| Crystal | Symmetry | System | Functional | Remark | Result | expt. |
|---|---|---|---|---|---|---|
| RhRuMgSi | F-43m | (110) facet, film thickness 10.5 Å | LDA | doubtful: it includes the strain energy of another functional's geometry | E_surf 2.1 J/m² | - |
| In8N5As3 | P3m1 | Zn substituting for In (site 2 of 8), 1 in 24 | GGA-PBEsol | - | DOS near E_F (about ±0.4 eV) 0.110 states/eV per atom | - |
| Ag4Pt7 | C2/m | (100) facet, film thickness 8.9 Å | r2SCAN+SOC | doubtful: it includes the strain energy of another functional's geometry | E_surf 1.4 J/m² | - |
| Al2Sr3Si2 | C2/m | Sn_Al, substituted fraction x = 1/10 | r²SCAN | - | cell length a 6.428 angstrom; b-axis length 19.25 angstrom; lattice parameter c 4.208 angstrom; average distance from the impurity site to the 3 nearest atoms 2.670 angstrom; volume change per atom 0.558 % | - |
| body-centered tetragonal indium | - | Bi_In, substituted fraction x = 1/32 | r²SCAN | - | substitution energy 0.2 eV | - |
| Cd6S5Te | Cm | neutral S vacancy (site 5 of 5), 36-atom cell | r²SCAN | - | mean radial shift ⟨Δr⟩ of the defect's first neighbours (negative if inward) -0.237 angstrom; max. displacement of host atoms 0.665 angstrom | - |
| Al5Ga | P-6m2 | (11-20) facet, film thickness 5.7 Å | r²SCAN | - | DOS near E_F (about ±0.2 eV) 0.372 states/eV per atom | - |
| Sc3Y5As8 | R-3m | Va_Y[0] (site 1 of 3), simulation box of 32 atoms | GGA-PBEsol | - | calculated gap between the highest occupied and lowest unoccupied levels 0.000 eV | - |
| NbW3CN3 | Cm | Bi substituting for W (next to 1 C and 5 N), 1 in 9 | r2SCAN-L | - | DOS near E_F (about ±0.4 eV) 0.331 states/eV per atom | - |
| Au2AgZn | P4/mmm | (110) surface, 10.4 Å film | rVV10 | doubtful: it includes the strain energy of another functional's geometry | E_surf 1.0 J/m² | - |
| NbTi3Zr2N6 | Pm | Zr_Ti[0] (site 1 of 3), simulation box of 24 atoms | r²SCAN | - | mean radial shift ⟨Δr⟩ of the defect's first neighbours (negative if inward) 0.060 angstrom; max. displacement of host atoms 0.112 angstrom | - |
| NiPd3Co2 | P3m1 | (11-20) facet, film thickness 3.9 Å | r²SCAN | - | work function φ 4.5 eV | - |
| ZnCu2O4 | I4_1/amd | Cd_Zn, substituted fraction x = 1/4 | AK13 | not the ground state | calculated maximum bandgap in the neighbourhood of the Fermi energy 0.263 eV; calculated gap between the highest occupied and lowest unoccupied levels 0.263 eV | - |
| cadmium(II) iodide (CdI2) | - | Al_Cd in a sheet, substituted fraction x = 1/12 | HSE06 | - | calculated maximum bandgap in the neighbourhood of the Fermi energy 2.638 eV; calculated gap between the highest occupied and lowest unoccupied levels 0.000 eV | - |
| Nb5SiAs2 | C2/c | Va_Si[0], pure-element reservoirs, 32-atom supercell | GGA-PBEsol | doubtful: it relaxed to a cell whose proportions differ from the given one's by over 8% | formation energy E_f 3.1 eV | - |
| In2PdZr | Cmcm | (001) facet, film thickness 10.4 Å | r2SCAN+SOC | - | work function φ 4.2 eV | - |
| Cu2RbBr3 | Cmcm | Cu_i[0], pure-element reservoirs, 24-atom supercell | HSE06 | doubtful: it includes the strain energy of another functional's geometry | formation energy E_f 2.9 eV | - |
| NbZr2Hf2N5 | Imm2 | (010) facet, film thickness 6.8 Å | r²SCAN | - | work function φ 2.2 eV | - |
| CrPt6Sb | P4/mmm | - | r2SCAN+rVV10 | - | DOS near E_F (about ±0.4 eV) 0.845 states/eV per atom; spin polarization around the Fermi energy 44.67 %; max. atomic spin moment m_s 3.378 μ_B | - |
| CuRa2PoO6 | Fm-3m | Sb_Po, substituted fraction x = 1/4 | GGA-PBEsol | doubtful | substitution energy -1.4 eV | - |
| Ti2TaSr3O9 | P-3m1 | - | r²SCAN | - | cell length a 5.589 angstrom; lattice parameter c 6.856 angstrom | - |
| Zn5MgS3Se3 | Cm | - | r²SCAN | - | cell length a 14.59 angstrom; b-axis length 3.941 angstrom; lattice parameter c 9.384 angstrom; β (conventional cell) 105.5 ° | - |
| germanium(IV) nitride (Ge3N4) | P31c | - | HSE06 | - | cell length a 8.209 angstrom; lattice parameter c 5.935 angstrom | a = 8.202, c = 5.941 Å (powder) |
| FeLiCsS2 | Cmme | - | r²SCAN | - | net spin magnetization integrated over the cell 24 μ_B; max. atomic spin moment m_s 3.399 μ_B | - |